When W<sub>5</sub>Mo<sub>4</sub> (I4/mmm) ((100)-plane biaxial strain: -2%) is calculated with HSE06 hybrid DFT, the calculated VBM–CBM gap is 0.00 eV.
When SrRu<sub>2</sub>O<sub>6</sub> (P-31m) ((10-10)-plane biaxial strain: +0.8%) is calculated with DFT (PBEsol), the calculated VBM–CBM gap is 0.00 eV. In the lab, unstrained SrRu2O6 (P-31m) shows a band gap of 0.4 eV (single crystal, 10 K, Ru L3 RIXS).
We ran r2SCAN meta-GGA on HfNb3O6 (R-3) and found that its calculated VBM–CBM gap is 1.27 eV.
When Ga2AsP (Cmmm) is calculated with DFT (PBEsol), the calculated VBM–CBM gap is 0.63 eV. As measured, GaP0.5As0.5 (alloy, F-43m) has a band gap of 2.05 eV.
When ScGaO2Se (P4mm) is calculated with HSE06 hybrid DFT, the calculated VBM–CBM gap is 2.14 eV.
We ran r2SCAN+rVV10 on GeSi3 (P2/m) (-0.5% biaxial strain in the (010) plane) and found that its calculated VBM–CBM gap is 0.36 eV.
We ran DD-RSH-CAM on MgCd<sub>2</sub>ZnSe<sub>4</sub> (Pm) and found that its calculated VBM–CBM gap is 2.62 eV.
We ran sX-LDA on InAl5As3Sb3 (P3m1) and found that its calculated VBM–CBM gap is 0.66 eV.
We ran DFT (PBEsol) on HfNiSi4 (C2/m) and found that its calculated VBM–CBM gap is 0.00 eV.
We ran r2SCAN+SOC on antiperovskite Cr<sub>3</sub>PtN (remark: not the ground state; doubtful) and found that its calculated VBM–CBM gap is 0.00 eV.
When K2CdSnS4 (I-42m) (at 3 GPa) is calculated with DSH, the calculated VBM–CBM gap is 4.07 eV. As measured, K2CdSnS4 (monoclinic) at ambient pressure has a band gap of 2.2 eV.
We ran r2SCAN meta-GGA on NbRhCu<sub>4</sub> (F-43m) (pressure: 6 GPa) and found that its calculated VBM–CBM gap is 0.00 eV.